First-principles data

crystal; symmetry; method; bulk modulus K [GPa]; measured
Ta2NbV2; Amm2; PET-MAD-S 1.6 (machine-learned potential); 145; -
ScPt2Al; P63/mmc; PET-OMat-S (machine-learned potential); 144; -
KYSSe; R3m; PBEsol; 43; -
Pb₂BO₃Br; P321; LDA; 38; -
NiRh₂CoLa₂; C2/m; r2SCAN; 132; -
ZrMnCoGe; F-43m; GAM; 180; -
HfTiZrS₆; Cm; MACE-MPA-0+D3(BJ) (machine-learned potential); 45; -
ordered Al₀.₅Ga₀.₅P₀.₅Sb₀.₅; Cc; LDA; 71; -
LuSc2N; R-3m; PBEsol; 78; -
AlK₂H₅; P4/mmm; LDA; 25; -
PbInSb; P6₃mc; PBEsol; 36; -
BiSr₂F₂; I4/mmm; HSE06; 44; -
GaKSi; P6₃/mmc; BEEF-vdW; 32; -
NbTa₂MoC₄; Pmmm; PBEsol; 341; -
ZrGeO₄; Cmmm; N12; 220; ZrGeO4 (I41/a): bulk modulus = 238 GPa
Tl₂SbBi; I-42d; PET-OMAD-S (machine-learned potential); 34; -
Pt2Al3; P-3m1; r2SCAN; 171; -
ordered Ta₀.₂₅Nb₀.₇₅C; Pm-3m; LDA; 340; -
PNO; I2₁2₁2₁; PET-OMAD-S (machine-learned potential); 47; PNO (alloy, I-42d): bulk modulus = 71 GPa (X-ray diffraction in a diamond anvil cell to 48 GPa)
CdNa₂GeSe₄; I-4; PET-MAD-S 1.6 (machine-learned potential); 28; -
CaBi2O6; P-31m; r2SCAN; 91; -
Ga₄Zn₂InMgBa₂; C222; HSE06; 46; -
RhMgSb; F-43m; LDA; 115; -
CuTi₃; Pm-3n; EAM (force field); 96; -